{"formula": "Sr3In4O9 (strontium indium oxide)", "sg": "R32", "xc": "DFT-HSE06", "average volume per atom [Å³/atom]": 14.7}
{"formula": "ordered BaAgAs0.5Sb0.5", "sg": "P-6m2", "xc": "DFT-PBEsol", "average volume per atom [Å³/atom]": 28.6}
{"formula": "ordered Hf1.5Zr0.5Rh", "sg": "P4/mmm", "xc": "DFT-r2SCAN", "average volume per atom [Å³/atom]": 18.9}
{"formula": "PdRb2SSe", "sg": "Cm", "xc": "MACE-MPA-0+D3(BJ) (machine-learned potential)", "average volume per atom [Å³/atom]": 27.3}
{"formula": "IrPb", "sg": "Cmcm", "xc": "DFT-PBEsol", "average volume per atom [Å³/atom]": 20.6, "experimental value": "IrPb (P63/mmc): volume = 19.21 Å³/atom (diffraction)"}
{"formula": "ZnIn2S4", "sg": "R3m", "xc": "MACE-MPA-0+D3(BJ) (machine-learned potential)", "average volume per atom [Å³/atom]": 22.7, "experimental value": "volume = 22.90 Å³/atom (diffraction)"}
{"formula": "V4Mo2MnFe intermetallic", "sg": "Pmm2", "xc": "r2SCAN+rVV10", "average volume per atom [Å³/atom]": 12.9}
{"formula": "YO (yttrium oxide)", "sg": "R-3m", "xc": "DFT-r2SCAN", "average volume per atom [Å³/atom]": 18.1}
{"formula": "CaPt2GeSi", "sg": "P4/nmm", "xc": "DFT-PBEsol", "average volume per atom [Å³/atom]": 17.8}
{"formula": "Bi2WO6 (bismuth tungsten oxide)", "sg": "C2/m", "xc": "DFT-PBEsol", "average volume per atom [Å³/atom]": 13.8, "experimental value": "volume = 14.40 Å³/atom (diffraction)"}
{"formula": "YSbO3", "sg": "R3m", "xc": "MACE-MPA-0+D3(BJ) (machine-learned potential)", "remark": "doubtful: the cell's symmetry or starting geometry may have kept it from a lower structure", "average volume per atom [Å³/atom]": 17.9}
{"formula": "Bi3InSe6 (bismuth indium selenide)", "sg": "Cmc2_1", "xc": "r2SCAN+D3(BJ)-ATM", "average volume per atom [Å³/atom]": 28.6}
{"formula": "AuAg3In intermetallic", "sg": "R3m", "xc": "SevenNet-l3i5 (machine-learned potential)", "average volume per atom [Å³/atom]": 19.2}
{"formula": "Ba2N (barium nitride)", "sg": "R-3m", "xc": "DFT-r2SCAN", "average volume per atom [Å³/atom]": 35.5, "experimental value": "volume = 35.03 Å³/atom (293 K, diffraction)"}
{"formula": "ZrCoCuSi2 (zirconium cobalt copper silicide)", "sg": "F222", "xc": "DFT-PBEsol", "average volume per atom [Å³/atom]": 13.6}
{"formula": "ordered PtSe0.75S0.25", "sg": "Pm-3m", "xc": "GFN1-xTB (tight binding)", "average volume per atom [Å³/atom]": 18.3}